Computed values

Q: What does PBE give for TiLiKN<sub>2</sub> [P-4m2]?
A: The calculated band gap is 1.90 eV.

Q: What does HSE06@PBE give for the (010) facet of HgCdMgTe<sub>3</sub> [Imm2] (t<sub>film</sub> = 9.2 Å)?
A: The calculated band gap is 1.99 eV.

Q: What does PBEsol give for B20 MnSi?
A: The volume is 11.3 Å³ per atom.
Measurements on it find a volume of 11.82 Å³/atom (diffraction).

Q: What does MACE-MPA-0 (machine-learned potential) give for ZnSiN<sub>2</sub> [R3m]?
A: The bulk modulus is 163 GPa.